DFT results

Hg2SnF6 (P-31m); GGA-PBE; volume: 18 Å³ per atom
TiSTe, sheet, -1% biaxial strain in its plane; GGA-PBE (remark: doubtful); work function φ: 5.1 eV
Hf3RuN4 (R-3m), on the lattice of Hf3NbN4; GGA-PBE; avg. NN distance rNN: 2.237 angstrom; average distance from the Ru site to its 6 nearest neighbors: 2.174 angstrom
TiFePb (P-62m), at 2 GPa; GGA-PBEsol; DOS within ~0.2 eV of EF: 0.894 states/eV per atom; electron spin polarization in an energy window around EF: -43.44 %; maximum atom-resolved spin moment: 1.988 μ_B
Ba4CaZr5O15 (Cmmm), +2% uniaxial strain along [001]; GGA-PBE; volume: 15 Å³ per atom
SnS, sheet, +1.5% biaxial strain in its plane; GGA-PBEsol; calculated electronic band gap: 1.3 eV
monoclinic CsHSO4; HSE06@PBE; calculated electronic band gap: 7.5 eV
WP (P-6m2); r²SCAN; volume: 14 Å³ per atom [observed: WP (Pnma): volume = 14.39 Å³/atom (diffraction)]